First-principles data

## K2Sn2S5 in C2/c
MS2 results
heat of formation: -0.9 eV atom⁻¹

## Cs2Ba3(P2O7)2 in P212121
rVV10 results
volume per atom: 18 Å3/atom
experimental value: volume 17.60 Å³/atom (296 K, diffraction)

## face-centered cubic metallic lead
B3LYP results
elastic stiffness coefficient c33: 47.6 GPa
elastic stiffness coefficient c44: 11.5 GPa
elastic stiffness coefficient c66: 11.5 GPa
experimental value: C44 14.4 GPa (fcc, single crystal, 298 K)

## GdPd intermetallic in No. 63
r²SCAN results
magnetic moment: 3.7 Bohr magnetons per atom

## filled skutterudite PrFe4P12
r²SCAN+D4 results
heat of formation: -0.6 eV atom⁻¹

## gallium(III) bromide in No. 14
SCAN results
heat of formation: -0.9 eV atom⁻¹
experimental value: GaBr3 (phase not stated): formation enthalpy -92.4 kcal/mol (298 K)

## V2CAs MAX phase
r²SCAN+D4 results
spin contribution to the V magnetic moment: 0.00 μ_B

## CsCl-type TiFe
GGA-PBE results
heat of formation: -0.4 eV atom⁻¹
experimental value: formation enthalpy -45 kJ/mol (at 298 K, by solution calorimetry)

## rutile MnF2 in P42/mnm
r²SCANh results
calculated E_gap: 4.2 eV
experimental value: band gap 9.0 eV (rutile)

## CuSiO3·H2O in R-3
r²SCAN results
lattice parameter a: 14.580 angstrom
cell length c: 7.756 angstrom
experimental value: a = 14.66, c = 7.83 Å (dioptase)

## KZn4(BO3)3 in P2/c
HSE06 results
heat of formation: -2.1 eV atom⁻¹

## Ag8GeS6 in Pna21
r²SCANh results
calculated E_gap: 1.5 eV
experimental value: band gap 1.39 eV (single crystal, photocurrent quantum yield spectra)

## alpha-chromic oxide
revPBE+D3 results
remark: the highest polar mode's
TO phonon wavenumber at the Brillouin zone centre: 608 cm-1

## perovskite gadolinium scandium oxide
GGA-PBEsol results
volume per atom: 12 Å3/atom
experimental value: volume 12.47 Å³/atom (diffraction)

## ZrSe3 in P21/m
vdW-DF3-opt2 results
volume per atom: 24 Å3/atom
experimental value: volume 23.74 Å³/atom (diffraction)

## trinickel tellurate in No. 146
r²SCAN results
lattice parameter a: 5.097 angstrom
cell length c: 13.772 angstrom
experimental value: a = 5.106, c = 13.762 Å (295 K, X-ray powder diffraction)

## neodymium ferrite perovskite, geometry: r2SCAN+U
PBEsol+DMFT at 600 K, paramagnetic results
remark: 4f levels left out
calculated E_gap: 3.1 eV
experimental value: optical gap 2.06 eV (orthorhombic)

## calcium aluminum silicon nitride in No. 9
GGA-PBEsol results
heat of formation: -1.4 eV atom⁻¹

## cyanospinel potassium cadmium cyanide
HSE06 results
lattice parameter a: 12.974 angstrom
experimental value: a = 12.84 Å (spinel)

## cubic cobalt diselenide in No. 205
RPBE results
volume per atom: 17 Å3/atom
experimental value: volume 16.76 Å³/atom (diffraction)

## thenardite-type cadmium orthosilicate
r²SCAN+rVV10 results
effective isotropic shear modulus μ: 46.1 GPa
E (polycrystalline average): 124 GPa
ν (polycrystalline): 0.347
elastic stiffness coefficient c11: 207 GPa
elastic stiffness coefficient c12: 75.7 GPa
elastic stiffness coefficient c13: 140 GPa

## MgCu2 intermetallic in No. 227
LAK results
lattice parameter a: 7.068 angstrom
experimental value: a = 7.03 Å (C15 (Cu2Mg type))

## tellurantimony (antimony tritelluride), structure relaxed with r2SCAN+rVV10
HSE06 results
remark: on the structure from r²SCAN+rVV10
ε∞: 33.8
experimental value: electronic permittivity 51 (in the basal plane)

## ilmenite-type sodium bismuthate(V)
revPBE+D3 results
lattice parameter a: 5.631 angstrom
cell length c: 15.861 angstrom
experimental value: a = 5.56, c = 16.02 Å (diffraction)